CsS3Sn, slab cut parallel to the (110) plane, approx. thickness 7 Å, Te instead of the outermost S; HSE; calculated direct band gap: 2.529 eV
Ag2Se4W [I-42m, No. 121]; r2SCAN+rVV10; calculated direct band gap: 1.474 eV
HgS2Zn, slab cut parallel to the (110) plane, ~8 Å thick, indexed on the ordered crystal's axes; N12-SX; calculated direct band gap: 2.524 eV
I4SeTl2 [I4/mmm, No. 139], (101) surface, 5.9 Å thin film; HISS; calculated direct band gap: 2.715 eV
AgKSe [P4/nmm, No. 129], (100) surface, 8.9 Å thin film; r2SCAN+D3(BJ)-ATM; calculated direct band gap: 1.004 eV
Al2SiTe [I-42d, No. 122], (110) surface, 10.5 Å thin film; optB88-vdW; calculated direct band gap: 0.879 eV
Ca2N3Nb [C2/c, No. 15], (001) surface, 7.9 Å thin film; HSE; calculated direct band gap: 2.696 eV
AgAlO2 [P6_3/mmc, No. 194], (10-10) surface, 7.5 Å thin film; HISS; calculated direct band gap: 4.410 eV
CdPb5S6 [C2/m, No. 12], (010) surface, 18.5 Å thin film; r²SCAN; calculated direct band gap: 0.964 eV
Pt2SSe3 [P2_1/m, No. 11], 2D form, 1 monolayer; rMS-RPBEl; calculated direct band gap: 1.710 eV
O4SnZr [C2/c, No. 15], (001) surface, 5.7 Å thin film; HISS; calculated direct band gap: 4.537 eV
AcNaPo2 [R-3m, No. 166], (10-10) surface, 8.3 Å thin film; HSEsol; calculated direct band gap: 1.649 eV
AsKO6Se [P312, No. 149], (11-20) surface, 4.8 Å thin film; HSE; calculated direct band gap: 4.773 eV
CeTi2O6 [P-31m], (11-20) surface, 7.6 Å film; GGA-PBEsol; calculated direct band gap: 1.658 eV; vs experiment: bulk CeTi2O6 (C2/m): band gap 2.7 eV
rock-salt AgBr [Fm-3m, No. 225], (110) surface, 14.0 Å thin film; HSE06@PBE; calculated direct band gap: 2.134 eV; vs experiment: bulk AgBr (phase not stated): smallest direct gap 4.44 eV (4.2 K, exciton peak plus binding energy, optical absorption)
AgAlS2 [Pna2_1, No. 33], (100) surface, 9.9 Å thin film; optB88-vdW; calculated direct band gap: 1.903 eV; vs experiment: bulk AgAlS2 (I-42d): band gap 3.13 eV (single crystal, room-temperature gap)
CdPb2S3 [Cmcm, No. 63]; DFT-LDA; calculated direct band gap: 0.850 eV
layered perovskite O4Sr2Ti, (100) surface, 9.7 Å thin film; HISS; calculated direct band gap: 4.438 eV
Ca3N3V [Cmcm, No. 63], (001) surface, 12.5 Å thin film; HISS; calculated direct band gap: 1.376 eV
Fr2NbRbTe4 [I-42m, No. 121]; HSE; calculated direct band gap: 1.934 eV
At6Cs2Po [Fm-3m, No. 225]; optB88-vdW; calculated direct band gap: 1.292 eV
CdPb3S4 [Imm2, No. 44], (100) surface, 8.1 Å thin film; SG4; calculated direct band gap: 1.633 eV
AsCaMgSbSr [Cmc2_1, No. 36]; revTPSS; calculated direct band gap: 1.196 eV
BeP2Rb4 [R-3m, No. 166]; sX-LDA; calculated direct band gap: 1.184 eV